Within MACE-MPA-0 (machine-learned potential), Mg2Y6N [Fm-3m] is found to have an average volume per atom of 27 A^3/atom. Within PET-OMAD-S (machine-learned potential), Ti$_{2}$InN MAX phase is found to have an average volume per atom of 14 A^3/atom. C$_{2}$H$_{9}$N$_{4}$O$_{4}$P [Cc] was studied in SevenNet-0+D3(BJ) (machine-learned potential), where its average volume per atom equals 9 A^3/atom. Experiment gives it a volume of 9.31 Å³/atom (293 K, diffraction). Pb$_{5}$SnZnTe$_{7}$ [R3m] was studied in MACE-MPA-0 (machine-learned potential), where its average volume per atom equals 34 A^3/atom. Sc4TeSe5 [C2] was studied in GAM, where its average volume per atom equals 26 A^3/atom. Within DFT (PBEsol), Cu2FeSnS4 [Fmm2] is found to have an average volume per atom of 19 A^3/atom. In the lab, Cu2FeSnS4 (P-42m) shows a volume of 19.84 Å³/atom (diffraction). Within r2SCAN+D3(BJ), S [Pnnm] ((001) plane strained biaxially by +3%) is found to have an average volume per atom of 27 A^3/atom. Experimentally, unstrained S (Pnnm) has a volume of 26.05 Å³/atom (diffraction). Within r2SCAN+D3(BJ), C$_{13}$H$_{12}$N$_{2}$O$_{2}$ [P$\bar{1}$] (external pressure of 1 GPa) is found to have an average volume per atom of 9 A^3/atom. Measurements on C13H12N2O2 (P-1) at ambient pressure find a volume of 10.06 Å³/atom (298 K, diffraction). InSH [P$\bar{6}$m2] was studied in WC, where its average volume per atom equals 14 A^3/atom. Ca$_{4}$Mg$_{2}$As$_{2}$BiSb [Cm] (under uniaxial strain of +0.5% in the [001] direction) was studied in r2SCAN meta-GGA, where its average volume per atom equals 28 A^3/atom. Within DFT (PBEsol), ScMo$_{2}$B$_{6}$ [P6/mmm] is found to have an average volume per atom of 9 A^3/atom. HfV$_{2}$SnS$_{8}$ [P2/m] (ferromagnetic) was studied in HSE06+D3(BJ), where its average volume per atom equals 19 A^3/atom. Within r2SCAN meta-GGA, NaCl-type ThS is found to have an average volume per atom of 23 A^3/atom. In the lab, it shows a volume of 22.80 Å³/atom (diffraction). Within DFT (PBEsol), Rb3K2LiSb2 [R-3m] is found to have an average volume per atom of 39 A^3/atom. Within r2SCAN+rVV10, orthorhombic GeTe (external pressure of 1 GPa) (remark: doubtful: the cell's symmetry or starting geometry may have kept it from a lower structure) is found to have an average volume per atom of 26 A^3/atom. When GeTe (Fm-3m) at ambient pressure is measured, the volume is 27.16 Å³/atom (diffraction). Within SevenNet-0 (machine-learned potential), SrHfO3 [P63mc] (at 15 GPa) is found to have an average volume per atom of 14 A^3/atom. RuPtAl2 [Cmcm] was studied in PET-MAD-S 1.6 (machine-learned potential), where its average volume per atom equals 14 A^3/atom. RbGaHf$_{2}$O$_{6}$ [P4/mmm] (external pressure of 5 GPa) was studied in DFT (PBEsol), where its average volume per atom equals 14 A^3/atom. beta-GaS (under uniaxial strain of +0.75% in the [11$\bar{2}$0] direction) was studied in rev-vdW-DF2, where its average volume per atom equals 22 A^3/atom. Experimentally, unstrained GaS (P63/mmc) has a volume of 21.57 Å³/atom (diffraction). Within DFT-LDA, UAsSe [I4/mmm] is found to have an average volume per atom of 20 A^3/atom. Experimentally, UAsSe (P4/nmm) has a volume of 22.11 Å³/atom (diffraction). Within DFT (PBEsol), BaCaF$_{2}$ [R$\bar{3}$m] is found to have an average volume per atom of 26 A^3/atom. Ca2SnPbAsP [P4mm] (+3% biaxial strain in the (001) plane) was studied in HISS, where its average volume per atom equals 29 A^3/atom. Mn$_{2}$RuGa [P4/mmm] (external pressure of 8 GPa) was studied in MACE-MPA-0 (machine-learned potential) (remark: doubtful: it relaxed to a cell whose proportions differ from the given one's by over 8%), where its average volume per atom equals 13 A^3/atom. RuZrTaN$_{2}$ [R3m] was studied in DFT (PBEsol), where its average volume per atom equals 12 A^3/atom. Ni5In3 [Cmmm] (-1.6% biaxial strain in the (010) plane) was studied in SevenNet-l3i5 (machine-learned potential), where its average volume per atom equals 14 A^3/atom. Within HSE06 hybrid DFT, MgCd$_{4}$S$_{3}$Te$_{2}$ [R3m] is found to have an average volume per atom of 29 A^3/atom. NbZrInAl [P4mm] was studied in DFT (PBEsol), where its average volume per atom equals 19 A^3/atom. Se$_{2}$S [P2$_{1}$] (external pressure of 2 GPa) was studied in PET-OMAD-S+D3(BJ) (machine-learned potential) (remark: doubtful), where its average volume per atom equals 21 A^3/atom. Within MACE-MPA-0 (machine-learned potential), Ca$_{2}$CdO$_{3}$ [Immm] is found to have an average volume per atom of 14 A^3/atom. PtIrGeSi [Pm] was studied in r2SCAN meta-GGA, where its average volume per atom equals 15 A^3/atom. Within SevenNet-0 (machine-learned potential), Ca$_{4}$Ni$_{4}$Al [C2/m] ((010) plane strained biaxially by +0.75%) is found to have an average volume per atom of 21 A^3/atom. Within BEEF-vdW, VPd3 [Pm-3m] (+4.5% uniaxial strain along [001]) is found to have an average volume per atom of 15 A^3/atom. In experiments on unstrained VPd3 (I4/mmm), the volume is 14.34 Å³/atom (diffraction).